First-principles data

r²SCAN+rVV10 run on CoAl3 in Cmcm, No. 63 finished: volume = 13.4 Å³ per atom
hybrid DFT (HSE06) run on Pd3InC in Pm-3m, No. 221 finished: volume = 14.4 Å³ per atom
DFT (r2SCAN) run on Mg2NiCu in Fm-3m, No. 225 finished: volume = 14.4 Å³ per atom
DFT (LDA) run on 1T-TaS2 in P-3m1 finished: volume = 18.0 Å³ per atom [measured: TaS2 (Fmm2): volume 35.06 Å³/atom (diffraction)]